First-principles data

* (110)-oriented NiLi2Ge surface in #216, without spin polarization: r2SCAN surface energy 1.00 J/m²
* La3Si6N11 in #100: r2SCAN volume 12.6 Å³ per atom [observed: volume = 12.59 Å³/atom (293 K, diffraction)]
* ordered Ga0.875Al0.125Sb in #216: r2SCAN+rVV10 calculated band gap 0.58 eV
* Cu6InGe in P4/mmm, (112) surface, slab: large: RPBE adsorption energy of H by RPBE -0.11 eV, adsorption energy of S by RPBE -0.91 eV, adsorption energy of H less that of S by RPBE 0.80 eV
* NbKTeO6 in #46: r2SCAN calculated least direct gap 3.37 eV
* Sn2Zn3Ni2 in #194: a learned potential, on a structure that the potential relaxed and DFT didn't volume by a learned potential, on a structure that it relaxed and DFT didn't 17.47 Å³ per atom, formation energy by a learned potential, on a structure that it relaxed and DFT didn't -0.118 eV per atom, energy above rivals by a learned potential, on a structure that it relaxed and DFT didn't 114 meV per atom
* InPtBa in #62: r2SCAN+rVV10 surface energy of the lowest termination of the easiest face 0.63 J/m²
* calciborite (CaB2O4) in Pccn, (010) surface: r2SCAN surface energy 0.44 J/m²
* Pd2Sr3O5 in #71: r2SCAN volume 14.7 Å³ per atom
* Hg2MgTe3 in #9: r2SCAN+rVV10 energy of formation -0.44 eV per atom
* Hf3GeNbO18As3 in #8: r2SCAN energy of formation -2.44 eV per atom
* W2NbSe2S3Cl in #160: the study of doping limits (r2SCAN+rVV10, against HSE06's band edges) n-type doping limit below the conduction-band bottom 1.20 eV
* Ga4Pd6La in #187: r2SCAN energy of formation -0.79 eV per atom
* (001)-oriented B5C2N5 surface in #13: r2SCAN surface energy 0.05 J/m²
* Mg9Ni6Ga4O21 in Cm: HSE06 energy of formation -2.19 eV per atom
* Cu9O4 in #166: r2SCAN bulk modulus 79 GPa
* Mo3V2O12 in #1: r2SCAN+U calculated least direct gap 1.13 eV
* (10-6)-oriented RhAcSi3 surface in #12: r2SCAN work function 3.68 eV
* AlLiSiTe2Se2 in #5: r2SCAN+rVV10 net moment 0.00 μB per atom
* (15-1)-oriented tungsten disilicide surface in #12: r2SCAN work function 5.02 eV [observed: WSi2 (I4/mmm): work function = 4.62 eV]
* (130)-oriented Ga3Pt5 surface in #65: r2SCAN surface energy 1.34 J/m²
* K3SiS3 in #12: derived from HSE06, and from the study of self-trapping (r2SCAN, with the carrier's self-interaction removed), with any spin-orbit correction calculated band gap, with any spin-orbit shift, less the depth of the self-trapped hole's level 2.40 eV
* Na4Sn3GeP4 in P3m1: r2SCAN+rVV10 shear modulus 22 GPa, Young's modulus 55 GPa
* Cu12Ni4Tb7CsSi14Sb2 in #123: r2SCAN bulk modulus 91 GPa
* AlAu2Ir2Mn in #99: r2SCAN shear modulus 64 GPa, Young's modulus 171 GPa
* NiMgLa2O6 in #148, element: O: r2SCAN energy of a vacancy of O in a face 1.11 eV
* (130)-oriented Ti4N5H surface in #79: r2SCAN adsorption energy of whole NH3 in r2SCAN -0.96 eV
* pyrochlore manganese pyroantimonate: r2SCAN+U shear modulus 97 GPa, Young's modulus 246 GPa
* Zn2NiB2F14 in #147: r2SCAN+rVV10 density 3.73 g/cm³, energy above competing phases 0 meV/atom, cohesive energy 4.34 eV/atom
* RbNa2As in Pmmn: HSE06 calculated least direct gap 0.65 eV
* (211)-oriented Rh4CaAs2 surface in #136: the study of adsorption in BEEF-vdW (on RPBE's structures) spread of the adsorption energy of H over BEEF-vdW's ensemble 0.08 eV, spread of the adsorption energy of S over BEEF-vdW's ensemble 0.11 eV, spread of the adsorption energy of H less that of S over BEEF-vdW's ensemble 0.06 eV
* pyrochlore holmium titanate: HSE06 (remark: 4f levels left out) calculated least direct gap 4.55 eV